Simulation summary

Q: What does r2SCAN give for ScReN3 [Cmcm]?
A: The G is 140 GPa and the Young modulus is 358 GPa.

In the lab, LiCo6Ge6 (P6/mmm) shows a density of 7.67 g/cm³.
Q: What does r2SCAN give for LiCo$_6$Ge$_6$ [P6/mmm]?
A: The volumetric mass density is 8.06 g/cm3, the formation energy ΔE$_{cp}$ relative to the most competing phases is 20 meV atom⁻¹, the cohesive energy is 4.21 eV per atom and the density of states at the Fermi level is 0.49 per eV per atom.

Q: What does r2SCAN, against HSE06's band edges give for a fluorine interstitial in scandia [Pna2$_1$]?
A: The position of the defect's donor level below E$_{CBM}$ is 4.19 eV, the ionisation energy of the defect's deepest level with respect to the closer band edge is 1.81 eV and the acceptor ionization energy is 1.81 eV.

Q: What does r2SCAN+rVV10 give for CsK$_2$LiBaMg$_3$F$_{12}$ [Cmcm]?
A: The formation energy per atom is -3.64 eV per atom.

Task: estimate the r2SCAN result for Ca8Sn2Te9 [R-3m].
Answer: volumetric mass density 4.43 g/cm3, formation energy ΔE$_{cp}$ relative to the most competing phases 34 meV atom⁻¹ and cohesive energy 3.91 eV per atom

Q: What does r2SCAN give for Sc3Sb5O12 [I-43m]?
A: The computed band gap is 3.44 eV.

Task: estimate the r2SCAN result for the (112) surface of Pt3Ge [I4/mcm] (remark: perhaps lowered by a distortion).
Answer: surface energy σ 0.51 J/m2

Q: What does r2SCAN give for the (120) surface of Ca6NiCu5As6 [Amm2] (no spin)?
A: The surface energy σ is 0.89 J/m2.

Q: What does r2SCAN give for NaNbSiO$_5$ [P2$_1$/c]?
A: The volumetric mass density is 3.80 g/cm3, the formation energy ΔE$_{cp}$ relative to the most competing phases is -13 meV atom⁻¹ and the cohesive energy is 6.16 eV per atom.

When MgSe (phase not stated) is measured, the density is 4.21 g/cm³ and the cohesive energy is 662 kJ/mol (heats of formation).
Q: What does r2SCAN+rVV10 give for MgSe [Pa-3]?
A: The volumetric mass density is 3.57 g/cm3, the formation energy ΔE$_{cp}$ relative to the most competing phases is 126 meV atom⁻¹ and the cohesive energy is 3.61 eV per atom.

Task: estimate the HSE06+D3 result for InNHF [P21].
Answer: computed E$_g$ (direct) 2.47 eV and volumetric mass density 5.26 g/cm3

Experiment gives Nb3Pt (Pm-3n) a volume of 16.96 Å³/atom (diffraction).
Q: What does r2SCAN give for A15 Nb3Pt [Pm-3n]?
A: The V/N is 17.3 Å^3/atom.

Task: estimate the r2SCAN result for the (102) surface of Fe3NiAl4 [P4/mmm].
Answer: electron work function 4.26 eV

Task: estimate the r2SCAN result for NiRuSbTe$_3$ [P2$_1$].
Answer: G 55 GPa and Young modulus 136 GPa

Q: What does r2SCAN give for Hf$_5$ZrS$_8$ [Pm]?
A: The V/N is 19.5 Å^3/atom.

Q: What does r2SCAN give for Cs$_2$Ni$_3$BC$_{13}$Te$_4$ [P$\bar{6}$]?
A: The volumetric mass density is 4.23 g/cm3, the formation energy ΔE$_{cp}$ relative to the most competing phases is 58 meV atom⁻¹, the cohesive energy is 5.83 eV per atom and the density of states at the Fermi level is 0.20 per eV per atom.

Task: estimate the PBEsol result for NaBi$_2$ [Immm].
Answer: formation energy per atom -0.11 eV per atom

Q: What does r2SCAN give for ZnBeTe$_2$ [R3m]?
A: The net magnetization is 0.00 μB per atom.

Task: estimate the r2SCAN result for RbCuZrS$_3$ [P2$_1$/m].
Answer: V/N 23.7 Å^3/atom

Q: What does HSE06 give for KBa3Sb2BO3 [P-6m2]?
A: The formation energy per atom is -1.98 eV per atom.

Task: estimate the the Bethe-Salpeter equation (on r2SCAN's bands, from HSE06's gap) result for Ge$_2$NbOF$_7$ [Pc] (gap: HSE06).
Answer: optical gap (first bright exciton, based on the HSE06 fundamental gap) 3.29 eV

Task: estimate the r2SCAN result for TaW3N6 [Pmn21].
Answer: ρλ 67.4 10⁻¹⁶ Ω m², best-axis ρλ product 22.9 10⁻¹⁶ Ω m² and transport spin polarisation P$_t$ (negative for minority spin) 0.00 %

Task: estimate the r2SCAN result for Gd2W4O15 [P21/c].
Answer: G 28 GPa and Young modulus 71 GPa

Q: What does r2SCAN+rVV10 give for Li$_3$AlSb$_2$ [Cmce]?
A: The bulk modulus B is 35 GPa.

Task: estimate the r2SCAN result for B$_2$AsP(11$\bar{2}$0) [P3m1].
Answer: surface energy σ 1.43 J/m2

Q: What does r2SCAN+rVV10 give for Mg$_3$TeSe$_2$ [Cmcm]?
A: The G is 36 GPa and the Young modulus is 90 GPa.

Task: estimate the r2SCAN+rVV10 result for Pb$_{26}$BeS$_{27}$ [I4/mmm].
Answer: volumetric mass density 7.44 g/cm3, formation energy ΔE$_{cp}$ relative to the most competing phases 49 meV atom⁻¹ and cohesive energy 3.73 eV per atom

Task: estimate the HSE06 result for silver tricyanomethanide [Ima2].
Answer: computed band gap 4.70 eV

Q: What does r2SCAN give for Mg$_2$ZnAs$_2$ [P3m1]?
A: The V/N is 19.9 Å^3/atom.

Task: estimate the r2SCAN result for Rb$_2$PdPt [P2$_1$/m].
Answer: net magnetization 0.00 μB per atom

Task: estimate the r2SCAN+rVV10 result for KBaPdTaO$_6$ [F$\bar{4}$3m].
Answer: G 113 GPa and Young modulus 280 GPa

Task: estimate the r2SCAN result for ThIrGe [P6$_3$/mmc].
Answer: formation energy per atom -0.97 eV per atom